Simulation summary

Within DFT (PBEsol), KFeSe2 [C2/c] is found to have a highest spin magnetic moment among all atomic sites of 2.691 Bohr magnetons. Experiment gives it an ordered moment of 3 μB (for Fe, give or take 0.2). cubic KEuHfNbO<sub>6</sub> [F-43m, no. 216] was studied in DFT (r2SCAN), where its highest spin magnetic moment among all atomic sites equals 6.796 Bohr magnetons. monoclinic Mn<sub>2</sub>OS [P2<sub>1</sub>/m, no. 11] (-2.4% biaxial strain in the (100) plane) was studied in DFT (PBEsol), where its highest spin magnetic moment among all atomic sites equals 3.893 Bohr magnetons and its half-trace of the in-plane stress tensor (compression negative) equals -4.546 GPa. NiZnV2O7 [C2] was studied in PBE+U, where its highest spin magnetic moment among all atomic sites equals 1.790 Bohr magnetons. Within PBEsol+U, hexagonal ordered Ba<sub>0.5</sub>Sr<sub>0.5</sub>MnO<sub>3</sub> [P-6m2, no. 187] (spins ferromagnetic) is found to have a highest spin magnetic moment among all atomic sites of 2.660 Bohr magnetons. monoclinic Mn<sub>4</sub>Sn<sub>2</sub>O<sub>9</sub>F<sub>2</sub> [C2/m, no. 12] was studied in DFT (r2SCAN), where its highest spin magnetic moment among all atomic sites equals 3.020 Bohr magnetons. hexagonal Y<sub>3</sub>Cr<sub>7</sub>B<sub>2</sub> [P6<sub>3</sub>/mmc, no. 194] was studied in DFT (PBE), where its highest spin magnetic moment among all atomic sites equals 0.710 Bohr magnetons. Within PBE+U, rhombohedral Li<sub>2</sub>MnTi<sub>3</sub>O<sub>8</sub> [R-3m, no. 166] is found to have a highest spin magnetic moment among all atomic sites of 4.550 Bohr magnetons. monoclinic Cr<sub>5</sub>Tl<sub>7</sub>O<sub>12</sub> [C2/m, no. 12] was studied in DFT (r2SCAN), where its highest spin magnetic moment among all atomic sites equals 2.950 Bohr magnetons. cubic Sr<sub>2</sub>TiMnO<sub>6</sub> [Fm-3m, no. 225] (+5.4% shear strain between [001] and [110]) was studied in DFT-LDA, where its highest spin magnetic moment among all atomic sites equals 2.495 Bohr magnetons, its energy difference ΔE with respect to the unstrained lattice equals 12.45 meV/atom and its shear stress σ<sub>s</sub> equals 6.733 GPa. triclinic MgVGeO<sub>5</sub> [P-1, no. 2] was studied in PBE+U, where its highest spin magnetic moment among all atomic sites equals 1.030 Bohr magnetons. monoclinic CaFe<sub>4</sub>O<sub>7</sub> [C2/c, no. 15] was studied in PBE+U, where its highest spin magnetic moment among all atomic sites equals 4.210 Bohr magnetons. Within DFT (r2SCAN), orthorhombic V<sub>2</sub>GeO<sub>4</sub>F<sub>2</sub> [Pnma, no. 62] (+1% biaxial strain in the (100) plane) is found to have a highest spin magnetic moment among all atomic sites of 1.507 Bohr magnetons, an energy difference ΔE with respect to the unstrained lattice of -11.54 meV/atom and a half-trace of the in-plane stress tensor (compression negative) of 1.627 GPa. Within PBE+U, TlMn7O12 [Im-3] is found to have a highest spin magnetic moment among all atomic sites of 4.000 Bohr magnetons. Within DFT (PBE), orthorhombic Fe<sub>2</sub>Hg<sub>3</sub>Sn<sub>2</sub> [Pnma, no. 62] is found to have a highest spin magnetic moment among all atomic sites of 2.600 Bohr magnetons. Within hybrid DFT (HSE06), hematite (Fe<sub>2</sub>O<sub>3</sub>) (spins alternating (10-10) planes) is found to have a highest spin magnetic moment among all atomic sites of 4.152 Bohr magnetons. Experiment gives Fe2O3 (R-3c) an ordered moment of 4.22 μB (for Fe). triclinic MnAs<sub>3</sub>O<sub>9</sub> [P-1, no. 2] was studied in PBE+U, where its highest spin magnetic moment among all atomic sites equals 3.870 Bohr magnetons. Y10FeAl3 [P63/mmc] was studied in DFT (PBE), where its highest spin magnetic moment among all atomic sites equals 0.000 Bohr magnetons. Within DFT (PBE), orthorhombic V<sub>2</sub>Rh<sub>3</sub>Sn<sub>2</sub>As [Pbam, no. 55] is found to have a highest spin magnetic moment among all atomic sites of 1.540 Bohr magnetons. Cr4Bi2O9F2 [C2/m] was studied in DFT (r2SCAN), where its highest spin magnetic moment among all atomic sites equals 2.620 Bohr magnetons. tetragonal K<sub>2</sub>Co<sub>4</sub>Zn<sub>2</sub>O<sub>7</sub> [P4<sub>2</sub>/mnm, no. 136] was studied in PBE+U, where its highest spin magnetic moment among all atomic sites equals 2.630 Bohr magnetons. Within DFT (PBE), monoclinic Ca<sub>3</sub>Pd<sub>6</sub>NiP<sub>4</sub> [C2/m, no. 12] is found to have a highest spin magnetic moment among all atomic sites of 0.000 Bohr magnetons. Within DFT (PBE), paraelectric hexagonal YMnO<sub>3</sub> [P6<sub>3</sub>/mmc, no. 194] (-1% biaxial strain in the (10-10) plane) is found to have a highest spin magnetic moment among all atomic sites of 3.602 Bohr magnetons, an energy difference ΔE with respect to the unstrained lattice of 1.523 meV/atom and a half-trace of the in-plane stress tensor (compression negative) of -2.129 GPa. As measured, unstrained YMnO3 (hexagonal ferroelectric, P63cm) has an ordered moment of 3.09 μB (for Mn, 1.5 K, neutron powder diffraction). cubic BaSrFeBiO<sub>6</sub> [F-43m, no. 216] was studied in DFT (PBEsol), where its highest spin magnetic moment among all atomic sites equals 2.469 Bohr magnetons. Within RPBE, tetragonal Sr<sub>2</sub>HfMnO<sub>6</sub> [P4/mmm, no. 123] (+2.4% biaxial strain in the (001) plane) (remark: not the ground state) is found to have a highest spin magnetic moment among all atomic sites of 2.829 Bohr magnetons. Within DFT (r2SCAN), monoclinic Cr<sub>4</sub>OF<sub>11</sub> [C2, no. 5] is found to have a highest spin magnetic moment among all atomic sites of 2.870 Bohr magnetons. Within DFT (PBE), Ti2Cl3I3 [Amm2] is found to have a highest spin magnetic moment among all atomic sites of 0.000 Bohr magnetons. orthorhombic KTlCrO<sub>3</sub> [Cmcm, no. 63] was studied in DFT (r2SCAN), where its highest spin magnetic moment among all atomic sites equals 1.920 Bohr magnetons. Within PBE+U, monoclinic Mn<sub>4</sub>BiB<sub>3</sub>O<sub>10</sub> [Cm, no. 8] is found to have a highest spin magnetic moment among all atomic sites of 4.650 Bohr magnetons. monoclinic ordered MnSe<sub>0.5</sub>Te<sub>0.5</sub> [P2/m, no. 10] (-3% uniaxial strain along [001]) was studied in DFT (r2SCAN), where its highest spin magnetic moment among all atomic sites equals 4.356 Bohr magnetons, its energy difference ΔE with respect to the unstrained lattice equals 7.126 meV/atom and its uniaxial stress σ (positive in tension) equals -3.581 GPa. Within DFT (r2SCAN), BaSr3V2O9 [P63/mmc] is found to have a highest spin magnetic moment among all atomic sites of 0.000 Bohr magnetons. Within PBE0, monoclinic ordered Mg<sub>0.5</sub>Zn<sub>0.5</sub>VF<sub>5</sub> [C2, no. 5] is found to have a highest spin magnetic moment among all atomic sites of 1.514 Bohr magnetons.